First-principles data

[r2SCAN] Ta2C in Pbcn: density ρ = 15.02 g/cm3, ΔE vs. competing phases = 51 meV/atom, cohesive energy per atom = 8.49 eV atom⁻¹, density of states at the Fermi level = 0.28 per eV per atom [lab value: Ta2C (hexagonal): density = 15.1 g/cm³ (298 K), cohesive energy = 8.58 eV per atom (atomization energy from thermochemical data at 298 K)]
[r2SCAN] ordered Sr0.5Ca0.5S in P4/mmm: atomic volume = 25.5 Å³ per atom
[r2SCAN] PbGa2O4 in Ama2: atomic volume = 15.2 Å³ per atom [lab value: volume = 15.07 Å³/atom (diffraction)]
[HSE06] Sc2MoO6 in P42/mnm: computed band gap = 3.08 eV
[r2SCAN] α-LiGaO2: density ρ = 5.13 g/cm3, ΔE vs. competing phases = 38 meV/atom, cohesive energy per atom = 4.70 eV atom⁻¹ [lab value: LiGaO2 (orthorhombic, class 2mm, Pna21): density = 4.19 g/cm³]
[r2SCAN] fluorite-type SrCl2: density ρ = 3.08 g/cm3, ΔE vs. competing phases = -270 meV/atom, cohesive energy per atom = 4.32 eV atom⁻¹ [lab value: density = 3.05 g/cm³ (288 to 298 K), cohesive energy = 295.2 kcal/mol]
[r2SCAN] RbZnSn3 in Cmcm, (011) surface: specific surface energy = 0.38 J m⁻²
[r2SCAN] LaBO3 in Pnma, (101) slab: specific surface energy = 0.82 J m⁻²
[r²SCAN+DMFT at 600 K with a fixed double counting, paramagnetic] FeCo in Fd-3m, double counting: fixed, bands: r2scan, kelvin: 600: paramagnetic DMFT band gap = 0.0 eV, maximum persistent local moment μ_loc (one Cartesian component, paramagnetic DMFT) = 1.96 Bohr magnetons, largest unscreened (instantaneous) local moment along one axis within DMFT = 2.43 Bohr magnetons [lab value: FeCo (phase not stated): band gap = 0 eV (metallic, no gap)]
[r2SCAN] NaBaAs in P-62m, (20-21) slab: specific surface energy = 0.62 J m⁻²
[a fit to the RPA's screening (on r²SCAN's bands)] scheelite-type BaMoO4: range-separation parameter μ = 1.36 Å⁻¹
[r2SCAN] Ce3OsSi in Fmmm, (115) slab: WF = 2.94 eV
[HSE06] Sr2IrO5 in Pnma: computed min. direct gap = 1.98 eV
[r2SCAN] NbMo5 in Cmmm, (130) slab: specific surface energy = 3.14 J m⁻²
[r2SCAN] ErNiO3 in Pnma: bulk modulus B = 208 GPa
[G0W0 with spin-orbit coupling] AsSeS in C2/m: computed band gap = 0.69 eV
[AFQMC on cohesion (with the RPA's size correction)] CaBeO2 in P3121: E_coh (AFQMC) = 5.802 eV atom⁻¹, relative correlation contribution to the cohesive energy = 28 %
[r²SCAN+U] HfVI6 in R3: shear modulus μ = 7 GPa, Young's modulus of elasticity = 16 GPa
[r2SCAN] LiNb2O5 in P1: density ρ = 4.89 g/cm3, ΔE vs. competing phases = 59 meV/atom, cohesive energy per atom = 6.32 eV atom⁻¹
[r²SCAN+rVV10] In5As3S3 in Pmm2: shear modulus μ = 15 GPa, Young's modulus of elasticity = 39 GPa
[r2SCAN] Li3Ni4SbO8 in C2/m, (10-1) surface: specific surface energy = 1.58 J m⁻²
[r2SCAN] Ti5TaOs4 in P4/mmm, (110) slab: WF = 4.61 eV
[HSE06] Sr3CdS4 in Pmmm: computed min. direct gap = 2.82 eV
[G0W0 with the Wannier-Mott model (from r²SCAN)] Mg2GaSbN4 in Pmn21 (remark: with the binding by the Wannier-Mott model): computed optical gap E_opt from G_0W_0 plus the Bethe-Salpeter equation = 2.94 eV, G0W0-BSE energy of the first direct exciton = 2.94 eV
[r²SCAN+DMFT at 600 K with a fixed double counting, paramagnetic] MnCu4In in P63mc: paramagnetic DMFT band gap = 0.0 eV, largest unscreened (instantaneous) local moment along one axis within DMFT = 3.82 Bohr magnetons, maximum persistent local moment μ_loc (one Cartesian component, paramagnetic DMFT) = 3.71 Bohr magnetons
[r2SCAN] B2 IrAl in Pm-3m: bulk modulus B = 252 GPa
[r2SCAN] La6Ir2O in P21/c, (101) surface: specific surface energy = 0.83 J m⁻²
[r2SCAN] Ba2TiO4 in I4/mmm: shear modulus μ = 58 GPa, Young's modulus of elasticity = 148 GPa
[r2SCAN] TiPdSi in Pnma, (001) surface: WF = 4.25 eV
[r2SCAN] GdFeAl4 in P21/m: density ρ = 5.06 g/cm3, ΔE vs. competing phases = 99 meV/atom, cohesive energy per atom = 4.17 eV atom⁻¹, density of states at the Fermi level = 0.33 per eV per atom
[r2SCAN] Sr2CaF6 in Immm: computed band gap = 7.65 eV
[r2SCAN] Co3InC in Pm-3m, (110) slab: WF = 4.33 eV